Experiment gives NbLaO4 (C2/c) an optical gap of 4.35 eV (from a fit that allows for excitons, at an unstated temperature, by diffuse reflectance, on a powder). According to GW (G0W0 from HSE06), t-NbLaO₄ (uniaxially strained by +1.5% along [001]) has a computed energy gap of 6.57 eV.